DFT results

PET-OMat-S (machine-learned potential) gives PtCo₂GaAl₂ in Cmmm, No. 65 a formation energy from the elements of -0.56 eV/atom. LAK predicts that Pt2Si3 in P63/mmc (+2% uniaxial strain along [1-100]) has a DOS near EF (about ±0.2 eV) of 0.252 states/eV per atom. DFT (PBE) predicts that ordered Mg₀.₅Cd₀.₅S in R3m, No. 160 ((10-10)-plane biaxial strain: -1.5%) has a ΔE vs. the undeformed cell of 2.823 meV per atom and a direction-averaged in-plane stress σip (positive for tension) of -1.133 GPa. DFT (PBEsol) predicts that IrPt₃Al₆ in P3m1, No. 156 has a calculated density of 9.893 g/cm^3, a mean nearest-neighbour distance of 2.508 Å, a lattice parameter a of 4.183 Å, a c lattice constant of 10.40 Å and a mean distance between the iridium site and the 11 closest atoms of 2.670 Å. SevenNet-0 (machine-learned potential) gives B2 CoAl in Pm-3m (+4.5% uniaxial strain along [111]) a lowest ω_opt(Γ) (< 0 if imaginary) of 197.3 1/cm. DFT (PBEsol) gives TiSi in P4/nmm, No. 129 (remark: without LO-TO splitting) an ω_max(Γ) of 284 1/cm. HSE06@PBE gives MgZn₂O₃ in Cm, No. 8 ((001)-plane biaxial strain: +1.5%) a calculated direct band gap of 3.413 eV. Measurements on MgZn2O3 (alloy, P63mc) find a band gap of 3.99 eV (film, optical transmission). DFT (PBE) predicts that Ho₄Ni₁₃B₄ in Cmmm, No. 65 has a lattice parameter a of 11.91 Å, a lattice parameter b of 12.11 Å and a c lattice constant of 3.871 Å. DFT (PBE) predicts that K2NiF4-type Ca₂GeO₄ (remark: doubtful: it includes the strain energy of another functional's geometry) has a formation energy from the elements of -2.42 eV/atom. DFT (PBEsol) gives a sheet of PtSSe an E_vac − E_VBM of 5.79 eV. LAK gives BaHF in F-43m a formation energy from the elements of -2.43 eV/atom. r2SCAN meta-GGA gives ordered Ga₀.₂Al₀.₈P in Imm2, No. 44 (ε_[010] = +1%, uniaxial) a lattice parameter a of 3.871 Å, a lattice parameter b of 19.55 Å, a c lattice constant of 5.446 Å, a calculated density of 2.679 g/cm^3, a mean nearest-neighbour distance of 2.371 Å and a min. Ga–1NN distance of 2.370 Å.